Computed values

TlFeI3 in Pnma / r2SCAN+U+rVV10 / V/N 34 Å³/atom [measured: volume 33.77 Å³/atom (diffraction)]
CrTi4C3 in No. 57 / r2SCAN / net spin moment 0.0 μ_B/atom